Calculations on the (001) surface plane of CsRbAg2PdTe3 (P2_1/m, #11) with RPBE (remark: on (001), next to Cs and Te) yield a barrier to splitting gaseous O2 in RPBE of 0.35 eV, a barrier to splitting adsorbed O2 in RPBE of 0.68 eV, a transition-state energy for splitting O2 in RPBE of 0.35 eV and an energy of O2's fragments side by side in RPBE of -2.03 eV. Calculations on Ba2(O2)(OH)2 (C2/m, #12) with HSE06 yield a calculated least direct gap of 5.06 eV. Calculations on SnSi2N4 (Fd-3m, #227) with r2SCAN yield a volume of 9.8 Å³ per atom. Calculations on BeCN2 (P21/c) with r2SCAN yield an elongation of the equilibrium shape of 1.44, a flatness of the equilibrium shape of 5.73, a share of the equilibrium shape on its main form of face of 72 %, a mean surface energy of the equilibrium shape of 0.54 J/m², a formation energy of a 5 nm particle of -0.532 eV per atom and a sphericity of the equilibrium shape of 0.49. Calculations on La8Sc8SbAsSe20Br2 (P1, #1) with a fit to the RPA's screening (on r2SCAN's bands) yield an inverse range of the screening of 1.24 Å⁻¹. With r2SCAN, we obtain for Co4AlSi3 (Im-3m, #229) a bulk modulus of 236 GPa. Calculations on Zr4CN3 (R-3m, #166) with r2SCAN yield a volume of 12.3 Å³ per atom. With r2SCAN+rVV10, we obtain for the (010) surface plane of CsAgTe (Pmma, #51) a surface energy of 0.30 J/m². With r2SCAN+rVV10, we obtain for CsSr7Ni12 (P3m1, #156) a formation energy of 0.05 eV per atom. With G0W0 from r2SCAN (with r2SCAN's spin-orbit coupling added), we obtain for Mg4ZnSe5 (R3m, #160) a calculated least direct gap by G0W0 with spin-orbit coupling of 3.52 eV and a calculated excess of the least direct gap over the band gap by G0W0 with spin-orbit coupling of 0.00 eV. Calculations on the (010) surface plane of NbNiB (Cmcm, #63) (NSP calculation) with r2SCAN yield a surface energy of 2.96 J/m². With r2SCAN, we obtain for ZnGa2GeN4 (I-42m, #121) a shear modulus of 108 GPa and a Young's modulus of 273 GPa. Calculations on vanadium(II) oxide (Cmcm, #63) with r2SCAN+U yield a density of 5.57 g/cm³ and an energy above competing phases of 34 meV/atom. As measured, VO (rock-salt, Fm-3m) has a density of 5.758 g/cm³ (287 K). Calculations on LaMg2TaO6 (P4_2/n, #86) with HSE06 yield a calculated least direct gap of 5.62 eV. Calculations on FeCo5Ge2 (P4/mmm) with r2SCAN yield a bulk modulus of 187 GPa. Calculations on the (321) surface plane of CsCl-type LaTl with r2SCAN+rVV10 yield a surface energy of 0.95 J/m². Calculations on La8Ga16O35Se (Cm, #8) with r2SCANh yield a volume of 13.7 Å³ per atom. Calculations on RuIrGa2 (P4/mmm, #123) with r2SCAN yield a volume of 13.6 Å³ per atom. With r2SCAN, we obtain for the (001) surface plane of RaRhAl4 (Cmcm, #63) a work function of 3.12 eV. With r2SCAN, we obtain for the (110) surface plane of Ta3Ga2N (P4_132, #213) an adsorption energy of O by r2SCAN of -2.78 eV. With HSE06, we obtain for TaGaSi (Cmcm, #63) a calculated band gap of 0.00 eV. Calculations on Tc33Ni9Pd22 (P-6m2, #187) with r2SCAN yield a bulk modulus of 254 GPa. Calculations on V4C3 (Cmmm, #65) with r2SCAN yield a surface energy of the lowest termination of the easiest face of 1.69 J/m² and a work function of the lowest termination of the easiest face of 4.15 eV. With HSE06, we obtain for WMoS4 (Pm, #6) a calculated least direct gap of 2.12 eV. Experiment gives Mo0.5W0.5S2 (alloy, 2H, P63/mmc) a smallest direct gap of 1.94 eV (80 K, reflectance spectroscopy). Calculations on CuRuO4 (Cmmm, #65) with r2SCAN yield a density of 6.29 g/cm³, an energy above competing phases of 24 meV/atom, a cohesive energy of 4.45 eV/atom and a states at Fermi level of 0.12 per eV per atom. Calculations on ScZrP2 (P4/nmm, #129) with r2SCAN+rVV10 yield a net magnetic moment of 0.00 μB per atom. Calculations on K6Na3Al3Sb2As4 (Ibam) with r2SCAN+rVV10 yield a formation energy of -0.68 eV per atom. Calculations on the (110) surface plane of Ba4AgGa5Se12 (P-4, #81) with the study of adsorption in HSE06 (starting from r2SCAN+rVV10's structures) yield an adsorption energy of H by HSE06 of 0.94 eV. Calculations on the (101) surface plane of CaAu (Cmcm, #63) with r2SCAN yield a surface energy of 0.70 J/m². Calculations on Li4Cu2SbP (Pmn21) with r2SCAN yield a net magnetic moment of 0.00 μB per atom. With r2SCAN, we obtain for YHf2Ir2 (I4/mmm, #139) a volume of 21.6 Å³ per atom. Calculations on Sr9Bi2Te6 (C2/m, #12) with r2SCAN+rVV10 yield a volume of 38.7 Å³ per atom.